## manganese thiophosphate (space group C2/m)
r²SCAN0 results
remark: in its own antiferromagnetic order
magnetization M: 0.00 μB/atom

## Li2BeF4 (space group R-3)
LAK results
V/N: 10.6 Å³ per atom
expt.: volume 10.82 Å³/atom (diffraction)

## thallous selenate (space group Pnma)
r²SCANh results
bulk modulus B: 23 GPa

## o-lithium tetrahydridoborate
PBE+D3 results
unit-cell parameter a: 6.839 Å
b-axis lattice constant: 4.274 Å
c lattice constant: 6.535 Å

## PdCs₂Se₈ (space group I4₁/acd), structure relaxed with r2SCAN+rVV10
mTASK results
computed minimum direct band gap: 1.99 eV

## alpha-magnesium dihydride (space group P4₂/mnm)
vdW-DF-cx results
formation energy per atom: -0.23 eV/atom
expt.: formation enthalpy -17.2 kcal/mol (rutile, 298 K)

## CsCl-type RhHo
vdW-DF2 results
V/N: 21.3 Å³ per atom
expt.: volume 19.26 Å³/atom (diffraction)

## BaGd2ZnO5 (space group Pnma)
GGA-PBE results
computed band-gap energy: 2.70 eV

## B1 sodium hydride
rVV10 results
unit-cell parameter a: 4.782 Å
expt.: a = 4.88 Å (rock salt, X-ray diffraction)

## diopside (calcium magnesium disilicate)
r²SCAN results
static dielectric constant κ: 8.1
expt.: static permittivity 10 (diopside)

## B1 caesium hydride
r²SCAN+D3 results
V/N: 31.6 Å³ per atom
expt.: volume 32.40 Å³/atom (diffraction)

## titanium(III) oxybromide (space group Pmmn)
HSE results
V/N: 21.0 Å³ per atom
expt.: volume 18.77 Å³/atom (diffraction)